DFT results

orthorhombic ordered Zr0.25Hf0.75O2 (C222) by DFT (PBE) => bulk elastic modulus 182 GPa
rhombohedral strontium subnitride (R-3m) by DFT-LDA => calculated VBM–CBM gap 0.00 eV
hexagonal ordered Mg0.5Cd0.5Se (P6_3mc), Br_Se (next to 1 Cd and 3 Mg), doped with 6.25% bromine by DFT (PBE) => unit-cell parameter a 4.350 Å, c-axis length 14.19 Å, mean dopant–neighbour distance over the 4 closest atoms 2.950 Å, relative change in mean atomic volume 2.521 %
C40 TaSi2 (P6222), (0001) surface, 8.8 Å film by DFT (PBEsol) => work function Φ 4.28 eV [observed: TaSi2 (P6422): work function = 4.75 eV]
rhombohedral Bi2FeO6Ru (R3), Ge_Bi (site 2 of 2), 1 in every 6 substituted by r2SCAN meta-GGA (remark: not the ground state; doubtful: it includes the strain energy of another functional's geometry) => energy of substitution 0.73 eV
dhcp elemental silver(0001) slab, 4.7 Å thick film by DFT (PBEsol) => surface energy per unit area 1.00 J/m^2 [observed: Ag (Fm-3m): mean surface energy = 1.14 J/m² (crystal-vapour)]
zircon-type lutetium orthophosphate(110) slab, 4.8 Å thick film by PET-OMat-S+D3(BJ) (machine-learned potential) => surface energy per unit area 1.18 J/m^2
trigonal ordered GaTe0.25Se0.25S0.5 (P3m1) by PBE+D3(BJ) => unit-cell parameter a 3.776 Å, c-axis length 15.83 Å
TiSi (Cmmm), (100) surface, 9.1 Å film by DFT (PBE) => mean distance to the closest neighbouring atom 2.631 Å, slab thickness d between the centres of the outermost atoms 7.360 Å, min. internuclear distance 2.605 Å
hexagonal AlIn2O6Sc (P-6m2), Cl_O (next to 1 Al), 1 in every 18 substituted by DFT (PBEsol) => energy of substitution 4.41 eV
monoclinic ordered Hf0.5Zr0.5SnSe4 (C2) by r2SCAN+rVV10 (remark: doubtful: it includes the strain energy of another functional's geometry) => formation enthalpy -0.75 eV/atom
rhombohedral Ag2BaGa(11-20) slab (R-3m), 6.9 Å thick film by optB88-vdW => work function Φ 3.00 eV
trigonal silicon carbide (P3m1), Sb_Si (site 3 of 5), 1 in every 20 substituted by GFN1-xTB (tight binding) => calculated largest gap near E_F 2.210 eV, calculated electronic gap between occupied and empty levels 0.000 eV [observed: undoped SiC (4H, P63mc): band gap = 3.23 eV (300 K)]
NaAuF4 (I4/mcm), neutral F vacancy, 24-atom cell, from the pure elements by SevenNet-0 (machine-learned potential) => E_form 2.29 eV
cubic ordered Y2Mg0.5Zn0.5S4 (F-43m) by r2SCAN meta-GGA => electron effective mass 0.34 m₀
CeCu2SiGe (I4mm), (100) surface, 4.1 Å film by r2SCAN meta-GGA (remark: doubtful: the cell isn't fully relaxed) => magnetization M 0.21 Bohr magnetons per atom